Calculated properties

## K2NiF4-type Ca2GeO4 (I4/mmm), -1.5% biaxial strain in the (001) plane
PET-OMat-S (machine-learned potential) results
energy relative to the unstrained cell: 4.010 meV/atom
mean in-plane stress, positive in tension: -3.637 GPa

## Ca-Au-In compound CaAuIn (Pnma, no. 62), at 4 GPa
GGA-PBEsol results
volume: 22.1 Å³ per atom
observed: CaAuIn (Pnma) at ambient pressure: volume 23.72 Å³/atom (diffraction)

## YGe3 (Cmcm)
r2SCAN-L results
calculated band gap: 0.00 eV

## Ge<sub>2</sub>H<sub>6</sub>O<sub>2</sub>S (Cmcm, no. 63), -1.5% [010] uniaxial strain
r2SCAN+D3(BJ) results
calculated band gap: 3.39 eV

## V<sub>2</sub>CoNiSi<sub>2</sub> (vanadium cobalt nickel silicide) (P-4m2, no. 115), biaxially strained by +0.5% in the (001) plane
GGA-PBEsol results
strain normal to the (001) plane: -0.438 %

## Ca<sub>3</sub>SeTe<sub>2</sub> (P-3m1, no. 164)
SevenNet-0 (machine-learned potential) results
lowest optical phonon at the zone centre (negative if imaginary): 60.34 cm⁻¹

## TiCo4Al3 (P4/mmm), +2.4% biaxial strain in the (110) plane
GGA-PBEsol results
volume: 11.9 Å³ per atom

## Nb<sub>3</sub>Mo<sub>3</sub>PbGe (niobium molybdenum lead germanide) (R3, no. 146)
LDA results
calculated band gap: 0.00 eV

## C<sub>20</sub>H<sub>8</sub>I<sub>2</sub>Mn<sub>2</sub>O<sub>8</sub>S<sub>2</sub> (P-1, no. 2)
rVV10 results
remark: doubtful
hole mass (harmonic mean over directions): 3.771 m_e

## 1T-TiTe2 (P-3m1), -1% uniaxial strain along [11-20]
r2SCAN+D3(BJ) results
mean transverse strain: 0.269 %

## InGaAsSb (P4/mmm), at 1.5 GPa
HSE06 results
density of states within about 0.2 eV of the Fermi level: 0.438 states/eV per atom
mean Fermi velocity: 9.752 10⁵ m/s

## Ti<sub>5</sub>SnSi<sub>2</sub> (titanium tin silicide) (I4/mcm, no. 140)
SevenNet-0 (machine-learned potential) results
shear modulus (Hill average): 45.73 GPa
Young's modulus (Hill average): 120.8 GPa
elastic constant C11: 197.4 GPa
elastic constant C12: 77.91 GPa
elastic constant C13: 86.18 GPa
elastic constant C33: 131.8 GPa

## Ta-Nb-Mo-Co compound TaNb<sub>2</sub>MoCo<sub>8</sub> (P3m1, no. 156)
MACE-MPA-0 (machine-learned potential) results
energy of formation: -0.14 eV per atom

## V-Fe-Co compound V<sub>3</sub>Fe<sub>2</sub>Co<sub>3</sub> (Pm, no. 6)
GGA-PBEsol results
remark: doubtful
volume: 11.1 Å³ per atom

## Nb8Au (I4/mmm)
HISS results
density of states within about 0.2 eV of the Fermi level: 0.693 states/eV per atom

## Mn-Pt compound Mn<sub>5</sub>Pt (P-62m, no. 189), lattice fixed to that of Mn<sub>5</sub>Ni
HSE06 results
calculated band gap: 0.00 eV